Simulation summary

Calculations on P substituting for O in SrCaO2 [R-3m] (1 in 14) with r²SCAN yield a lattice constant a of 3.601 Å, a lattice constant c of 17.49 Å, a mean distance from the doped site to its 6 nearest neighbours of 2.760 Å and a change in volume per atom of 5.332 %.
With revPBE, we obtain for a neutral vacancy on the Mo sublattice (next to 2 S, 2 Se and 2 Te) in a sheet of Mo$_{3}$SSe$_{3}$Te$_{2}$ (27-atom cell) (remark: doubtful: the k-points may have missed a band edge, or a crossing of bands) an electron affinity of 4.7 eV.
With GGA-PBEsol, we obtain for the (100) surface of Ti3Cr2N5 [C2/m] (8.4 Å film) a mean distance to the nearest neighbour of 1.948 Å, a distance between the film's outermost nuclei of 7.243 Å and a shortest distance between two atoms of 1.864 Å.
With GLLB-SC, we obtain for a sheet of PtSeTe a hole mass (harmonic mean over directions) of 0.681 m_e.
With GGA-PBE, we obtain for NbN [Amm2] (under -1.2% of biaxial strain in the (10-10) plane) a density of states within about 0.4 eV of the Fermi level of 0.135 states/eV per atom.
Calculations on P substituting for C in TiTaCN [R3m] (1 in 7) with GGA-PBEsol yield a substitution energy of 2.1 eV.
Calculations on a neutral Fe-on-Pd antisite in Fe$_{2}$Pt$_{3}$PdNi$_{2}$ [Cmmm, No. 65] (32-atom cell, from the pure elements) with MACE-MPA-0 (machine-learned potential) yield a defect formation energy of 0.0 eV.
With GGA-PBEsol, we obtain for Mo substituting for Te in Cs2TeCl6 [Fm-3m] (1 in 4) a computed widest gap near the Fermi level of 1.206 eV and a computed gap between filled and empty levels of 0.000 eV. As measured, undoped Cs2TeCl6 (Fm-3m) has an optical gap of 3.15 eV (powder, 300 K, UV-vis absorption).